## Co3Al2B2 (Cmmm)
DFT (PBEsol) results
unit cell dimension a: 2.906 angstrom
length of lattice vector b: 16.80 angstrom
unit-cell parameter c: 2.740 angstrom
theoretical density: 6.267 g/cm³
average nearest-neighbour interatomic distance: 2.106 angstrom
shortest interatomic distance d_min: 1.754 angstrom

## CdIn2O4 (I41/amd, No. 141), Pt_Cd defect, site fraction 1/4
r2SCAN meta-GGA results
remark: doubtful: the run may have ended in a false, metastable or unconverged electronic or spin state
unit cell dimension a: 6.539 angstrom
unit-cell parameter c: 9.102 angstrom
doped-site bond distance d_avg, averaged over the 4 nearest neighbours: 2.179 angstrom
relative change in volume per atom: -0.064 %

## BrCl2OTa (C2/m, No. 12), S_Cl defect (2-fold site), site fraction 1/12
r2SCAN+D3(BJ) results
unit cell dimension a: 13.09 angstrom
length of lattice vector b: 3.799 angstrom
unit-cell parameter c: 11.35 angstrom
doped-site bond distance d_avg, averaged over the 2 nearest neighbours: 2.556 angstrom
relative change in volume per atom: 0.009 %

## Ti4C2SbP (P-6m2)
r2SCAN meta-GGA results
unit cell dimension a: 3.208 angstrom
unit-cell parameter c: 12.33 angstrom

## Sn3SrTi (P63/mmc, No. 194), Ti-site vanadium, site fraction 1/6
r2SCAN meta-GGA results
unit cell dimension a: 6.941 angstrom
unit-cell parameter c: 6.293 angstrom
doped-site bond distance d_avg, averaged over the 8 nearest neighbours: 2.834 angstrom
relative change in volume per atom: -0.952 %

## MoN2Zr (Pnma, No. 62), B_N defect (next to 3 Mo and 3 Zr), site fraction 1/16
r2SCAN meta-GGA results
unit cell dimension a: 5.542 angstrom
length of lattice vector b: 3.075 angstrom
unit-cell parameter c: 10.44 angstrom
doped-site bond distance d_avg, averaged over the 6 nearest neighbours: 2.249 angstrom
relative change in volume per atom: 0.963 %

## orthorhombic perovskite HfO3Sr (Pnma, No. 62), Ca_Hf defect, site fraction 1/8
r2SCAN meta-GGA results
unit cell dimension a: 5.836 angstrom
length of lattice vector b: 8.226 angstrom
unit-cell parameter c: 5.792 angstrom
doped-site bond distance d_avg, averaged over the 6 nearest neighbours: 2.235 angstrom
relative change in volume per atom: 1.824 %

## Pd3In7 (Im-3m), Bi substituting for Pd, 1 in 12
r2SCAN meta-GGA results
unit cell dimension a: 9.608 angstrom
doped-site bond distance d_avg, averaged over the 9 nearest neighbours: 3.127 angstrom
relative change in volume per atom: 3.483 %

## ordered Mg0.5Zn0.5S (P-4m2, No. 115), Br_S defect, (001)-oriented, in-plane biaxial strain of +1.5%, 1 of 16 sites doped
DFT (PBEsol) results
unit cell dimension a: 3.940 angstrom
unit-cell parameter c: 5.532 angstrom
doped-site bond distance d_avg, averaged over the 4 nearest neighbours: 2.725 angstrom
relative change in volume per atom: 2.002 %

## BaBi2Zn2 (P-3m1, No. 164), Li_Zn defect, site fraction 1/12
r2SCAN meta-GGA results
unit cell dimension a: 4.702 angstrom
unit-cell parameter c: 8.143 angstrom
doped-site bond distance d_avg, averaged over the 4 nearest neighbours: 2.860 angstrom
relative change in volume per atom: 0.100 %

## S3Sn2, isolated sheet
HSE06 hybrid DFT results
unit cell dimension a: 3.699 angstrom
length of lattice vector b: 10.66 angstrom
distance between the outermost atomic planes: 3.780 angstrom

## Nb3Te (Pm-3n)
r2SCAN meta-GGA results
unit cell dimension a: 5.268 angstrom
experiment: a = 5.261 Å

## Zr8Al2C3N3 (P-3m1), B substituting for C (site 1 of 2), 1 in 9
r2SCAN meta-GGA results
unit cell dimension a: 3.306 angstrom
unit-cell parameter c: 25.07 angstrom
doped-site bond distance d_avg, averaged over the 6 nearest neighbours: 2.360 angstrom
relative change in volume per atom: 0.591 %

## chalcopyrite CuInS2
r2SCAN meta-GGA results
unit cell dimension a: 5.523 angstrom
unit-cell parameter c: 11.12 angstrom
experiment: a = 5.517, c = 11.05 Å (tetragonal)

## TiTaNb6 (Amm2), Mn substituting for Nb (site 2 of 4), 1 in 24
r2SCAN meta-GGA results
unit cell dimension a: 4.605 angstrom
length of lattice vector b: 6.591 angstrom
unit-cell parameter c: 9.311 angstrom
doped-site bond distance d_avg, averaged over the 8 nearest neighbours: 2.733 angstrom
relative change in volume per atom: -1.343 %

## AsFrZn (P-6m2, No. 187), Ag_Zn defect, site fraction 1/12
r2SCAN meta-GGA results
unit cell dimension a: 4.273 angstrom
unit-cell parameter c: 6.059 angstrom
doped-site bond distance d_avg, averaged over the 3 nearest neighbours: 2.584 angstrom
relative change in volume per atom: 0.656 %

## Cl6PoRb2 (I4/m, No. 87)
HSE06 hybrid DFT results
unit cell dimension a: 7.429 angstrom
unit-cell parameter c: 10.81 angstrom
theoretical density: 3.300 g/cm³
average nearest-neighbour interatomic distance: 2.791 angstrom
shortest interatomic distance d_min: 2.595 angstrom

## O4Pb3 (Pbam, No. 55)
HSE06 hybrid DFT results
unit cell dimension a: 7.147 angstrom
length of lattice vector b: 9.945 angstrom
unit-cell parameter c: 3.439 angstrom

## Ge6InTe8 (R-3, No. 148)
r2SCAN+rVV10 results
unit cell dimension a: 9.766 angstrom
unit-cell parameter c: 16.58 angstrom
theoretical density: 5.717 g/cm³
average nearest-neighbour interatomic distance: 2.716 angstrom
avg. interlayer spacing: 5.527 angstrom

## CGe2Si5 (Amm2, No. 38)
r2SCAN meta-GGA results
unit cell dimension a: 3.683 angstrom
length of lattice vector b: 7.484 angstrom
unit-cell parameter c: 10.55 angstrom

## In2Ga4P3As3 (P1), Sn substituting for In (next to 2 As and 2 P), 1 in 4
r2SCAN meta-GGA results
unit cell dimension a: 4.073 angstrom
length of lattice vector b: 6.617 angstrom
unit-cell parameter c: 10.64 angstrom
doped-site bond distance d_avg, averaged over the 4 nearest neighbours: 2.571 angstrom
relative change in volume per atom: 0.865 %

## Hf3N7Nb2Zr2 (R3m, No. 160)
r2SCAN meta-GGA results
unit cell dimension a: 3.190 angstrom
unit-cell parameter c: 54.77 angstrom

## Mg5P8 (C2/m, No. 12), Be_Mg defect (site 3 of 3), site fraction 1/20
r2SCAN meta-GGA results
unit cell dimension a: 6.368 angstrom
length of lattice vector b: 11.12 angstrom
unit-cell parameter c: 7.003 angstrom
relative change in volume per atom: -0.848 %

## Fe3Ni11PdPt (Pmm2, No. 25)
r2SCAN meta-GGA results
unit cell dimension a: 3.571 angstrom
length of lattice vector b: 7.145 angstrom
unit-cell parameter c: 7.167 angstrom

## Al5As4N (Cm, No. 8)
HSE06 hybrid DFT results
unit cell dimension a: 12.68 angstrom
length of lattice vector b: 3.842 angstrom
unit-cell parameter c: 9.387 angstrom
theoretical density: 3.787 g/cm³
average nearest-neighbour interatomic distance: 2.238 angstrom
cell angle beta (conventional cell): 120.7 deg

## Zr3N2 (C2/m)
r2SCAN meta-GGA results
unit cell dimension a: 5.571 angstrom
length of lattice vector b: 9.924 angstrom
unit-cell parameter c: 3.277 angstrom

## GeI2La2, Se_I defect in a sheet, site fraction 1/14
r2SCAN meta-GGA results
unit cell dimension a: 4.491 angstrom
distance between the outermost atomic planes: 7.533 angstrom
doped-site bond distance d_avg, averaged over the 3 nearest neighbours: 2.897 angstrom
change in the in-plane area per atom: -0.563 %

## Te4Zr5 (I4/m, No. 87), Sc_Zr defect (12-fold site), site fraction 1/15
r2SCAN meta-GGA results
unit cell dimension a: 10.86 angstrom
unit-cell parameter c: 3.889 angstrom
doped-site bond distance d_avg, averaged over the 12 nearest neighbours: 3.163 angstrom
relative change in volume per atom: 0.180 %

## RuAl2 (I4/mmm)
r2SCAN meta-GGA results
unit cell dimension a: 3.122 angstrom
unit-cell parameter c: 8.437 angstrom
theoretical density: 6.262 g/cm³
average nearest-neighbour interatomic distance: 2.584 angstrom
average nearest-neighbor distance around Ru (CN = 14): 2.779 angstrom
experiment: RuAl2 (Fddd): density 6.206 g/cm³ (X-ray)

## Al2As7Ga2In3 (I-4m2, No. 119)
r2SCAN meta-GGA results
unit cell dimension a: 4.135 angstrom
unit-cell parameter c: 41.15 angstrom

## AlAsGaN (Cm, No. 8), Pb_Ga defect (next to 3 N), site fraction 1/9
DFT (PBEsol) results
unit cell dimension a: 13.56 angstrom
length of lattice vector b: 3.547 angstrom
unit-cell parameter c: 8.609 angstrom
doped-site bond distance d_avg, averaged over the 3 nearest neighbours: 2.514 angstrom
relative change in volume per atom: 2.696 %

## CdI2 (P-3m1, No. 164)
r2SCAN+D3(BJ) results
unit cell dimension a: 4.256 angstrom
unit-cell parameter c: 34.62 angstrom